{"compound": "Al2PAs", "space_group": "R-3m", "method": "SevenNet-l3i5 (machine-learned potential)", "GH [GPa]": 38.33, "Hill-averaged Young's modulus [GPa]": 100.7, "elastic stiffness constant C11 [GPa]": 133.1, "elastic stiffness constant C12 [GPa]": 58.04, "elastic stiffness constant C13 [GPa]": 72.89, "elastic stiffness constant C33 [GPa]": 141.8}
{"compound": "scandium aluminum nitride (ScAlN2)", "space_group": "Pmmn", "method": "RPBE", "mean atomic volume [Å^3/atom]": 10.3}
{"compound": "gallium aluminum indium nitride (Ga3AlIn2N6)", "space_group": "P31m", "method": "PET-OMat-S+D3(BJ) (machine-learned potential)", "bulk modulus [GPa]": 159}
{"compound": "CoSb6Te2", "space_group": "P-62m", "method": "GGA-PBEsol", "density of states at the Fermi energy [states/eV per atom]": 0.638}
{"compound": "MnNiO2", "space_group": "C2/m", "method": "GGA-PBE", "magnetic moment per atom [μB/atom]": 0.00}
{"compound": "galena (PbS)", "space_group": "Fm-3m", "method": "SCAN", "GH [GPa]": 32.76, "Hill-averaged Young's modulus [GPa]": 82.88, "elastic stiffness constant C11 [GPa]": 141.3, "elastic stiffness constant C12 [GPa]": 17.54, "elastic stiffness constant C44 [GPa]": 20.79, "Hill-averaged Poisson ratio": 0.265, "experiment": "shear modulus 34.3 GPa (isotropic-solid value), Young's modulus 84 GPa (cubic, polycrystal, 293 K, isotropic average from single-crystal data), C11 126 GPa (cubic, single crystal, 298 K), C12 29.8 GPa (300 K), C44 25 GPa (single crystal), Poisson's ratio 0.28 (rock salt, ultrasonic sound velocity)"}
{"compound": "Al5P4As", "space_group": "R3m", "method": "SevenNet-l3i5+D3(BJ) (machine-learned potential)", "E_form [eV/atom]": -0.56}
{"compound": "strontium titanium oxide (SrTiO3)", "space_group": "P4mm", "system": "at 5 GPa", "method": "PBE+SOC", "mean atomic volume [Å^3/atom]": 11.9, "experiment": "SrTiO3 (Pm-3m) at ambient pressure: volume 11.91 Å³/atom (diffraction)"}
{"compound": "Ga4Te2SeS", "space_group": "P3m1", "method": "PBE+D3(BJ)", "bulk modulus [GPa]": 30}
{"compound": "pyrochlore Gd2Mo2O7", "system": "+1% axial strain in the [001] direction", "method": "GGA-PBEsol", "density ρ [g/cm³]": 7.508, "average nearest-neighbor distance ⟨dNN⟩ [Å]": 2.078, "d_min(Mo–first shell) [Å]": 2.020, "d_max from Mo to its first coordination shell [Å]": 2.022, "mean strain normal to the load axis [%]": -0.295}
{"compound": "GaAlBN3", "space_group": "P3m1", "method": "PET-MAD-S 1.6 (machine-learned potential)", "mean atomic volume [Å^3/atom]": 9.2}
{"compound": "titanium chromium nitride (Ti2CrN3)", "space_group": "C2/m", "method": "PW91", "density of states within about 0.4 eV of the Fermi energy [states/eV per atom]": 0.475, "degree of spin polarisation around EF [%]": -7.88, "highest spin magnetic moment among all atomic sites [Bohr magnetons]": 1.655}
{"compound": "BeZnSTe", "space_group": "Cm", "system": "(001) biaxial strain, ε = +0.8%", "method": "HSE06@PBE", "computed minimum direct band gap [eV]": 2.689}
{"compound": "Al4PN3", "space_group": "P-43m", "method": "r²SCAN", "mean atomic volume [Å^3/atom]": 12.6}
{"compound": "Pt-Ir compound PtIr3", "space_group": "P2/m", "method": "LDA", "remark": "doubtful: it includes the strain energy of another functional's geometry", "E_form [eV/atom]": 0.34}
{"compound": "Zr2N2S", "space_group": "P-3m1", "system": "(11-20) biaxial strain, ε = -2.4%", "method": "GGA-PBEsol", "remark": "without LO-TO splitting", "highest optical phonon frequency at Γ [cm⁻¹]": 603}